First-principles data

[HSE06 hybrid DFT] fluorite-type PtSn2 (remark: without LO-TO splitting): ω_max(Γ) = 146 1/cm
[GGA-PBEsol] TaMoRu3Co3 (space group P4mm): bulk modulus K = 295 GPa
[HSE06 hybrid DFT] As2PdPt2 (space group R-3m) (remark: without LO-TO splitting): ω_max(Γ) = 215 1/cm
[r2SCAN meta-GGA] Cd3Mg3S5Se (space group P3m1) (remark: without LO-TO splitting): ω_max(Γ) = 382 1/cm
[PET-OMat-S (machine-learned potential)] Nb2Pt (space group P4/nmm): atomic volume = 17.6 Å3/atom
[r2SCAN meta-GGA] Nb2PtCu (space group C2/m): density ρ = 11.87 g/cm^3, average nearest-neighbor distance ⟨d_NN⟩ = 2.772 Å, mean Cu–neighbor distance (12 nearest neighbors) = 2.802 Å
[r2SCAN meta-GGA] Ca2AgSn (space group Fm-3m): electronic DOS in a window of about ±0.2 eV centered on the Fermi energy = 0.403 states/eV per atom, mean Fermi speed = 5.881 10⁵ m/s, direction-averaged Drude plasma frequency = 4.151 eV, directionally averaged resistivity–mean free path product = 17.95 10⁻¹⁶ Ω m²
[r2SCAN meta-GGA] Cd3ZnTe3S (space group Pmm2): lowest q = 0 optical phonon frequency ν_opt (minus sign if imaginary) = 31.47 1/cm
[GGA-PBEsol] HfPd5 (space group Cmmm), on the lattice of VPd5: electronic DOS in a window of about ±0.2 eV centered on the Fermi energy = 0.439 states/eV per atom
[DFT-LDA] Sc4SnO2Se (space group P-6m2): atomic volume = 15.1 Å3/atom
[HSE06 hybrid DFT] F6NiSn (space group R-3), -1% uniaxial strain along [0001]: lattice parameter a = 5.332 Å, cell parameter along the c axis = 13.64 Å, density ρ = 4.324 g/cm^3, average nearest-neighbor distance ⟨d_NN⟩ = 1.973 Å, shortest Sn–X distance (X in the first shell) = 1.968 Å, longest Sn–neighbour distance in the first coordination sphere = 1.968 Å [expt.: unstrained F6NiSn (R-3): a = 5.152, c = 13.763 Å (diffraction)]
[r2SCAN meta-GGA] zinc-blende InSb (space group F-43m), +1.2% uniaxial strain along [001] (remark: without LO-TO splitting): ω_max(Γ) = 173 1/cm [expt.: unstrained InSb (F-43m): highest zone-centre phonon = 179.5 cm⁻¹ (300 K, THz-TDS and far-FTIR reflectivity)]
[DD-PBE0] AlSiSe (space group R-3m): calculated energy band gap = 1.84 eV
[r2SCAN+rVV10] MoHgInF6 (space group P312), on the lattice of MoZnInF6: calculated energy band gap = 0.33 eV
[GGA-PBEsol] Fe2In3 (space group P-3m1): lowest q = 0 optical phonon frequency ν_opt (minus sign if imaginary) = 82.97 1/cm
[PET-OMat-S (machine-learned potential)] GaY3Zn2 (space group P-3m1): bulk modulus K = 59 GPa
[r2SCAN meta-GGA] FeGa2Si (space group P63/mmc), -3.6% biaxial strain in the (0001) plane: lattice parameter a = 3.831 Å, cell parameter along the c axis = 8.042 Å, density ρ = 7.258 g/cm^3, average nearest-neighbor distance ⟨d_NN⟩ = 2.384 Å, shortest Fe–X distance (X in the first shell) = 2.212 Å, longest Fe–neighbour distance in the first coordination sphere = 2.652 Å
[GGA-PBEsol] GeO (space group P213): atomic volume = 14.1 Å3/atom
[RS-DDH] BaSiN2 (space group I-42d), +2.4% biaxial strain in the (110) plane, other dimensions held: calculated energy band gap = 3.42 eV [expt.: unstrained BaSiN2 (Cmce): band gap = 4.1 eV (powder, diffuse reflectance)]
[GGA-PBEsol] Cu3InY2 (space group Cm) (remark: without LO-TO splitting): ω_max(Γ) = 200 1/cm
[TASK] BaSn2I6 (space group R-3m): conduction-band effective mass = 0.48 m0
[TASK] BaSe3 (space group P-421m), on the lattice of BaTe3: calculated direct band gap = 1.700 eV [expt.: unstrained BaSe3 (P-421m): smallest direct gap = 1.7 eV (powder, optical absorption edge)]
[r2SCAN+SOC] Ru4TiV3 (space group Im-3m): largest single-site spin moment (m_max) = 0.962 Bohr magnetons, largest single-atom μ_orb (magnitude) = 0.010 Bohr magnetons
[GGA-PBEsol] LiNaRb2S2 (space group P-4m2): conduction-band effective mass = 0.29 m0